trigonal Hf2(CN2)N2 (P-3m1, trigonal) | HSE | theoretical direct band gap: 3.84 eV | theoretical E_gap with SO coupling: 3.52 eV | density ρ: 8.19 g cm⁻³ | energy above the convex hull of competing phases: -7 meV/atom
rhombohedral KGdS2 (R-3m, rhombohedral) | HSE | theoretical direct band gap: 3.30 eV [experiment: KGdS2 (R-3m): band gap = 3.76 eV (doped, band edge in photoluminescence excitation)]
Ba3As4 (Fdd2) | HSE | theoretical direct band gap: 1.01 eV
Ba3BiN (P63/mmc) | HSE | theoretical direct band gap: 1.47 eV | density ρ: 6.14 g cm⁻³ | energy above the convex hull of competing phases: -115 meV/atom
orthorhombic Zn3Sn2O7 (Cmc2_1, orthorhombic) | HSE | theoretical direct band gap: 3.02 eV | theoretical E_gap with SO coupling: 3.02 eV | density ρ: 6.81 g cm⁻³ | energy above the convex hull of competing phases: 67 meV/atom
cubic NaSrZrSbO6 (F-43m, cubic) | HSE | theoretical direct band gap: 5.48 eV
orthorhombic ordered Cd0.2Zn0.8O (Cmc2_1, orthorhombic) | HSE | theoretical direct band gap: 2.10 eV
ZnHfO3 (R3c) | r²SCAN | theoretical direct band gap: 4.24 eV
monoclinic Zn3Se2S (Cc, monoclinic) | HSE | theoretical direct band gap: 2.74 eV
galenobismutite (PbBi2S4) | HSEsol | theoretical direct band gap: 1.56 eV | density ρ: 7.32 g cm⁻³ | energy above the convex hull of competing phases: 2 meV/atom [experiment: density = 7.19 g/cm³ (galenobismutite, X-ray density, X-ray cell)]
ilmenite-type CdGeO3 | r²SCAN | theoretical direct band gap: 2.49 eV
MnCr2S4 (C2/m) | HSE | theoretical direct band gap: 1.94 eV